Q: What does HSE06+D3 give for ZrNF [P4/nmm]?
A: The calculated band gap is 2.8 eV.

Task: estimate the HSE06 hybrid DFT result for AcOBr [P4/nmm].
Answer: calculated band gap 5.4 eV

Task: estimate the r2SCAN meta-GGA result for CeN [Fm-3m].
Answer: calculated band gap 0.0 eV
As measured, CeN (Fm-3m) has a band gap of 0 eV (a metal, no gap).

Q: What does HSE06 hybrid DFT give for CsKGeO$_3$ [C2/m]?
A: The calculated band gap is 5.1 eV.

Task: estimate the r²SCAN+rVV10 result for PbBr4 [P-1].
Answer: calculated band gap 1.1 eV

Task: estimate the HSE06 hybrid DFT result for Hg(HF)(AsF6)2 [P21/c].
Answer: calculated band gap 5.7 eV

Q: What does HSE06 hybrid DFT give for rhombohedral CsGeCl$_3$?
A: The calculated band gap is 2.4 eV.

Q: What does r2SCAN meta-GGA give for Th$_3$Rh$_2$B$_2$C$_3$ [I4/mmm]?
A: The calculated band gap is 0.0 eV.

Task: estimate the r2SCAN meta-GGA result for KNa$_2$BN$_2$ [I4/mmm].
Answer: calculated band gap 2.5 eV

Task: estimate the DD-r²SCANH with spin-orbit coupling result for CsAlW$_2$O$_8$ [P-3m1].
Answer: calculated band gap 8.5 eV

Q: What does r²SCAN+rVV10 give for ordered Ga$_{0.75}$Al$_{0.25}$As [P6$_3$mc]?
A: The calculated band gap is 1.3 eV.
As measured, Ga0.75Al0.25As (alloy, F-43m) has a band gap of 1.81 eV (film, 300 K, direct, reflectivity).

Task: estimate the r²SCAN+D4 result for Hf2N2IBr [P21/m].
Answer: calculated band gap 1.6 eV

Task: estimate the r2SCAN meta-GGA result for Ti(SO$_3$)(SO$_4$) [R3].
Answer: calculated band gap 2.8 eV

Q: What does r2SCAN meta-GGA give for Ni12Sn3Te2 [C2/m]?
A: The calculated band gap is 0.0 eV.

Task: estimate the HSE06 hybrid DFT result for NaMgCl$_3$ [R-3].
Answer: calculated band gap 6.8 eV

Task: estimate the HSE06 hybrid DFT result for US₂O₉ [P1̄].
Answer: calculated band gap 4.7 eV

Q: What does DFT (PBE) give for ThMg$_2$ [Fd-3m]?
A: The calculated band gap is 0.0 eV.

Q: What does HSE06 hybrid DFT give for Ca₃AsBr₃ [Pm3̄m]?
A: The calculated band gap is 2.5 eV.

Q: What does DD-RSH-CAM with spin-orbit coupling give for LiGeBr$_3$ [R-3]?
A: The calculated band gap is 4.6 eV.

Q: What does HSE06 hybrid DFT give for O3-NaCoO2 [R-3m]?
A: The calculated band gap is 4.1 eV.

Q: What does r2SCAN meta-GGA give for Nb$_2$VSiN [Cmcm]?
A: The calculated band gap is 0.0 eV.

Q: What does HSE06 hybrid DFT give for BiBr$_3$ [C2/m]?
A: The calculated band gap is 3.5 eV.

Task: estimate the r²SCAN+rVV10 result for BiSCl [P21/m].
Answer: calculated band gap 1.6 eV
In the lab, BiSCl (Pnma) shows a band gap of 1.89 eV (experimental value quoted from Springer Materials).

Q: What does HSE06 hybrid DFT give for NaErSe$_2$ [R-3m] (remark: 4f levels left out)?
A: The calculated band gap is 2.7 eV.